{"compound": "monoclinic Fe4Al13", "method": "rVV10", "longitudinal sound speed cl [km s⁻¹]": 7.59, "transverse speed of sound [km s⁻¹]": 4.44, "θD [K]": 600}
{"compound": "1T-CrTe2", "space_group": "P-3m1", "method": "SCAN", "longitudinal sound speed cl [km s⁻¹]": 2.79, "transverse speed of sound [km s⁻¹]": 1.42, "θD [K]": 153}
{"compound": "gamma′-Ni3Al", "space_group": "Pm-3m", "observed": "Debye temperature = 462 K (from elastic constants, from measured elastic constants)", "method": "optB86b-vdW", "longitudinal sound speed cl [km s⁻¹]": 6.43, "transverse speed of sound [km s⁻¹]": 3.46, "θD [K]": 506}
{"compound": "tetragonal Ba2Cu3O4Cl2", "space_group": "I4/mmm", "method": "vdW-DF-cx", "longitudinal sound speed cl [km s⁻¹]": 4.20, "transverse speed of sound [km s⁻¹]": 2.18, "θD [K]": 253}
{"compound": "fcc Ni", "observed": "longitudinal speed of sound = 5.6 km/s (isotropic), transverse speed of sound = 3000 m/s, or 3 km/s (298 K), Debye temperature = 450 K (face-centered cubic, calorimetric, low-temperature specific heat)", "method": "vdW-DF2", "longitudinal sound speed cl [km s⁻¹]": 5.50, "transverse speed of sound [km s⁻¹]": 2.90, "θD [K]": 421}
{"compound": "tetragonal BaMn2Sb2", "space_group": "I4/mmm", "observed": "Debye temperature = 202 K (tetragonal ThCr2Si2-type, calorimetric, heat capacity)", "method": "r²SCAN+D3", "remark": "D3 may have made this false", "longitudinal sound speed cl [km s⁻¹]": 3.50, "transverse speed of sound [km s⁻¹]": 1.96, "θD [K]": 214}
{"compound": "A15 Nb3Ge", "observed": "longitudinal speed of sound = 5.78 km/s (300 K), transverse speed of sound = 2.9 km/s (300 K), Debye temperature = 302 K (calorimetric, crystalline, low-temperature limit)", "method": "DFT-PBE", "longitudinal sound speed cl [km s⁻¹]": 5.44, "transverse speed of sound [km s⁻¹]": 2.61, "θD [K]": 338}
{"compound": "rock-salt EuTe", "space_group": "Fm-3m", "observed": "Debye temperature = 134 K (NaCl type, 298 K, diffraction, X-ray Debye-Waller factors)", "method": "vdW-DF2", "longitudinal sound speed cl [km s⁻¹]": 3.14, "transverse speed of sound [km s⁻¹]": 1.88, "θD [K]": 181}